Computed values

## AlGa4BN6 (space group R3), -1% uniaxial strain along [0001]
PBEsol results
volume per atom: 10 Å3/atom

## AlYGe (space group P-6m2)
r2SCAN results
volume per atom: 21 Å3/atom
experiment: AlYGe (Cmcm): volume = 20.31 Å³/atom (diffraction)

## LaBaTe2 (space group R-3m), +2% biaxial strain in the (0001) plane, other dimensions held
r2SCAN results
calculated bandgap: 0.0 eV

## BiCuSrTe3 (space group P21/m)
PBEsol results
average electron effective mass: 0.20 m_0

## Cd6Te5Se (space group P31m)
r2SCAN results
average electron effective mass: 0.09 m_0

## ZrHf3Se8 (space group P-3m1)
N12 results
calculated E_g (direct): 1.104 eV

## Ge2SSe3 (space group Cm)
SevenNet-l3i5+D3(BJ) (machine-learned potential) results
remark: doubtful: it relaxed to a cell whose proportions differ from the given one's by over 8%
G_VRH: 6.30 GPa
E_VRH: 16.55 GPa
ν_H: 0.314

## In2HfY2 (space group Immm)
HSE06 results
calculated bandgap: 0.0 eV

## BiTeF (space group P63mc), -2% biaxial strain in the (0001) plane
PBE0-1/3+SOC results
remark: without LO-TO splitting
top zone-centre optical mode: 229 cm^-1

## MoTa2ZrB4 (space group Pmm2)
PET-MAD-S 1.6 (machine-learned potential) results
remark: without LO-TO splitting
top zone-centre optical mode: 660 cm^-1

## TiNaK2OF5 (space group I4mm)
TM results
remark: doubtful: the cell isn't fully relaxed
volume per atom: 14 Å3/atom

## rock salt TiC, +2% uniaxial strain along [111], other dimensions held
PET-MAD-S 1.6 (machine-learned potential) results
remark: without LO-TO splitting
top zone-centre optical mode: 451 cm^-1

## Mg3Hf3Ir3In2Ga (space group Imm2)
PBEsol results
volume per atom: 17 Å3/atom

## Sn2CdZnP3Sb (space group P1)
PET-OMAD-S (machine-learned potential) results
G_VRH: 27.67 GPa
E_VRH: 71.80 GPa
ν_H: 0.297
longitudinal wave velocity of the polycrystalline aggregate: 4.330 km/s
S-wave velocity of the polycrystalline material: 2.325 km/s
Debye temperature Θ_D from the average sound velocity: 262.4 K

## PbZn6S6Se (space group R3m)
r2SCAN results
density: 4.758 g cm⁻³
average distance from each atom to its closest neighbor: 2.380 angstrom
a-axis lattice constant: 3.875 angstrom
c-axis length: 70.11 angstrom
average of the 4 shortest interatomic distances from the Pb site: 2.840 angstrom

## GaAlBAs3 (space group P3m1), +1.5% biaxial strain in the (0001) plane
PBEsol results
strain energy E_s: 4.560 meV per atom
mean in-plane normal stress in the tension-positive convention: 2.448 GPa